Simulation summary

chromium sesquioxide (space group R-3c), temperature: 300, grain: 20 / GGA-PBEsol (remark: without scattering by spins) / phonon thermal conductivity κph in the best heat-conducting direction at 300 K (Boltzmann transport, PBEsol functional): 45.82 W m-1 K-1 / directionally averaged isotopically pure lattice thermal conductivity κ_lat at 300 K from the Boltzmann transport equation with the PBEsol functional: 34.19 W m-1 K-1 / κ_lat (a axis, 300 K, PBEsol BTE): 27.84 W m-1 K-1 / κL along b at 300 K (BTE, PBEsol): 27.84 W m-1 K-1 / κ_lat,c (300 K, BTE, PBEsol): 45.82 W m-1 K-1 [expt.: thermal conductivity 16 W/(m K) (300 K), thermal conductivity 0.04 W/(cm K) (solid near its melting point)]